Simulation summary

Within r2SCAN meta-GGA, Al4P3As (space group No. 38) (-1.5% biaxial strain in the (010) plane) is found to have a calculated VBM–CBM gap of 1.55 eV.
Sr4B2O6BrCl (space group No. 156) was studied in MACE-MPA-0+D3(BJ) (machine-learned potential), where its E_f equals -3.01 eV/atom.
Within Hartree-Fock, MgCdSi2Sb2As2 (space group No. 5) is found to have a GH of 37.45 GPa, an aggregate Young's modulus Y (VRH) of 92.84 GPa, a frequency of the highest optical mode at Γ in the computed cell of 401.4 cm^-1, a MgCdSi2As4–MgCdSi2Sb4 mixing energy (I-4 endmembers as reference) of 33.10 meV/atom, an isotropic Poisson ratio (VRH) of 0.240 and an aggregate compressional wave velocity VP of 5.021 km s⁻¹.
Within HSE06 hybrid DFT, Sc2InGaO6 (space group P-3m1) (-3% uniaxial strain along [0001]) is found to have a frequency of the lowest Γ-point optical mode (negative values denote imaginary frequencies) of 70.04 cm^-1.
Within r2SCAN meta-GGA, luzonite-type InGa3P4 (space group P-43m) is found to have a crystallographic density Dx of 4.318 g/cm³, a mean nearest-neighbour (NN) spacing of 2.394 Å, a unit-cell parameter a of 5.564 Å and a mean distance between the phosphorus site and the 4 closest atoms of 2.411 Å.
Hf2TiSe3S3 (space group No. 1) was studied in r2SCAN+D3(BJ), where its unit-cell parameter a equals 6.264 Å, its lattice parameter b equals 6.272 Å, its lattice constant c equals 7.001 Å, its crystallographic density Dx equals 5.971 g/cm³, its mean nearest-neighbour (NN) spacing equals 2.507 Å and its min. Se–1NN distance equals 2.573 Å.
Cu2Al3 (space group I4/mmm) was studied in r2SCAN+SOC, where its DOS within ~0.2 eV of EF equals 0.328 states/eV per atom.
Li2Ga2S3Se (space group No. 5) was studied in HISS, where its calculated smallest direct gap equals 4.529 eV, its hole conductivity effective mass (directional harmonic mean) equals 0.577 mₑ, its GH equals 24.74 GPa, its aggregate Young's modulus Y (VRH) equals 63.51 GPa, its isotropic Poisson ratio (VRH) equals 0.284 and its aggregate compressional wave velocity VP equals 4.963 km s⁻¹.
Within PET-OMAD-S (machine-learned potential), GaAl3N3As (space group No. 156) (-2.4% biaxial strain in the (0001) plane) is found to have a frequency of the lowest Γ-point optical mode (negative values denote imaginary frequencies) of 78.47 cm^-1.
Within DFT-LDA, Y2PdAg (space group No. 38) (remark: doubtful: it includes the strain energy of another functional's geometry) is found to have an E_f of -0.59 eV/atom.
Within HSE06+D3(BJ), SnPtS4 (space group No. 164) (+4.5% uniaxial strain along [1-100], other dimensions held) is found to have a calculated smallest direct gap of 2.065 eV.
MgZn5CdS7 (space group Cm) was studied in HSE06 hybrid DFT, where its V/N equals 21.0 A^3/atom.
Cs5AuO2S (space group No. 123) was studied in DFT-LDA, where its compression modulus equals 27 GPa.
Within r2SCAN+SOC, V8Pd (space group No. 139) is found to have a DOS within ~0.2 eV of EF of 1.006 states/eV per atom.
Within HSE06 hybrid DFT, ScInSb2S6 (space group No. 160) (-1.5% biaxial strain in the (0001) plane) is found to have a calculated VBM–CBM gap of 1.02 eV.
Lu2PdAg (space group No. 123) was studied in r2SCAN meta-GGA, where its V/N equals 21.0 A^3/atom.
Ti6InGa (space group No. 187) was studied in HSE06 hybrid DFT (remark: without LO-TO splitting), where its highest Γ-point phonon frequency equals 294 cm^-1.
Within vdW-DF-C09, CoPdAgIn (space group No. 47) (+3% shear strain between [001] and [010]) (remark: doubtful: it relaxed to a cell whose proportions differ from the given one's by over 8%) is found to have a magnetic moment per atom of 0.25 μB/atom.
Within PET-MAD-S 1.6 (machine-learned potential), Sr2Li2HfSe5 (space group C2/m) is found to have a GH of 23.29 GPa, an aggregate Young's modulus Y (VRH) of 58.83 GPa, an isotropic Poisson ratio (VRH) of 0.263, an aggregate compressional wave velocity VP of 3.747 km s⁻¹, a polycrystalline transverse sound velocity of 2.124 km s⁻¹ and a θD from the mean sound velocity of 242.0 K.
BaZnOSe (space group No. 156) was studied in DFT-LDA, where its electron effective mass m* equals 0.18 mₑ.
Ag2TeI6 (space group No. 148) was studied in DFT-LDA, where its E_f equals -0.50 eV/atom.
Within DFT-LDA, RuPdSi (space group No. 216) (remark: without LO-TO splitting) is found to have a highest Γ-point phonon frequency of 378 cm^-1.
Within HSE06 hybrid DFT, Ba3Ca2SnS6 (space group No. 5) is found to have a calculated smallest direct gap of 2.843 eV.
YRuGa (space group No. 187) was studied in r2SCAN meta-GGA, where its V/N equals 19.5 A^3/atom.
Within r2SCAN meta-GGA, In4AlGaP4Sb2 (space group No. 1) (on the lattice of In4AlGaAs4Sb2) is found to have a frequency of the lowest Γ-point optical mode (negative values denote imaginary frequencies) of 52.29 cm^-1.
Measurements on TiO2 (Pnma) at ambient pressure find a volume of 11.43 Å³/atom (diffraction). Within HISS, ramsdellite TiO2 (space group No. 62) (at 20 GPa) is found to have a V/N of 8.6 A^3/atom.
Within r2SCAN+SOC, Ca2MgNSb (space group No. 123) (remark: doubtful: so small a gap may close between the k-points) is found to have a calculated VBM–CBM gap of 0.02 eV.
Mg2NiAg (space group No. 225) (on the lattice of Mg2PtAg) was studied in DFT-LDA, where its calculated VBM–CBM gap equals 0.00 eV.
Within mBEEF, NiCu (space group No. 51) is found to have a DOS within ~0.2 eV of EF of 0.935 states/eV per atom and a mean carrier speed at the Fermi energy of 2.786 10⁵ m/s.
Within rVV10, α-Bi2SeO5 (+1.6% uniaxial strain along [001]) is found to have an E_strain of 1.191 meV/atom and a longitudinal stress in uniaxial tension (+) or compression (−) of 1.452 GPa.
Ca3VN3 (space group No. 63) was studied in r2SCAN meta-GGA, where its E_f equals -1.27 eV/atom.
Within MS-PBEl, ScZnGa2 (space group No. 166) is found to have a V/N of 17.9 A^3/atom.